TiVB3 (Cmcm), (151) surface by DFT-r2SCAN => E_surf 3.51 J/m2
beta1-Mg3Nd by r²SCAN+rVV10 (remark: 4f moments left out) => magnetic moment per atom 0.00 μ_B/atom
SmMnSbO (P4/nmm) by DFT-r2SCAN => phonon mean free path at 50% cumulative lattice thermal conductivity at 300 K (BTE, r2SCAN) 22.8 nm, four-phonon (4ph) share of scattering among the phonons responsible for heat transport at 300 K from the Peierls–Boltzmann equation in r2SCAN 8.5 %
cubic InWTi2 (Fm-3m), (210) facet by DFT-r2SCAN => E_surf 2.22 J/m2
CrPd2Cu (P4/mmm), (212) surface by DFT-r2SCAN => E_surf 1.71 J/m2
HgGaSbTe (R3m) by DFT-r2SCAN => r2SCAN electron-phonon coupling constant λ at a doping of 0.05 holes per atom 0.183, logarithmic average frequency of the Eliashberg function α²F(ω) from r2SCAN with 0.05 doped holes per atom 7.6 meV, r2SCAN-based critical temperature for superconductivity in anisotropic theory under p-type doping of 0.05 holes per atom 0.0 K, r2SCAN superconducting transition temperature at a doping of 0.05 holes per atom 0.0 K
rhombohedral Hf4BN3 (R-3m) by DFT-r2SCAN => magnetic moment per atom 0.00 μ_B/atom
Ti2In2N (R-3m) by DFT-r2SCAN => enthalpy of formation -0.93 eV atom⁻¹
tetragonal Ga8Se (I4/mmm) by DFT-PBEsol => mean atomic volume 18.5 Å3/atom
scheelite-type calcium selenate by r²SCAN+rVV10 => mean linear thermal expansion coefficient at 300 K within the full quasi-harmonic approximation (r2SCAN) 13.9 ×10⁻⁶ K⁻¹, proportion of the positive part of the thermal expansion coefficient α at 300 K cancelled by phonons with Grüneisen parameter γ < 0, from the r2SCAN functional 0.00 %
tetragonal CuMn2Sr2As2O2 (I-4m2) by DFT-r2SCAN => largest atom-resolved magnetic moment 3.90 μB, μ0M 0.01 T, absolute DOS spin polarization at EF 44 %, energy of the lowest non-ferromagnetic order relative to the ferromagnetic state -68 meV per magnetic atom [experimental value: CuMn2Sr2As2O2 (alloy, I4/mmm): ordered moment = 3.89 μB (for Mn, 4 K, neutron powder diffraction)]
tetragonal Al3AgAs2Te2 (P-4m2) by DD-RSH-CAM with spin-orbit coupling => calculated E_gap 1.68 eV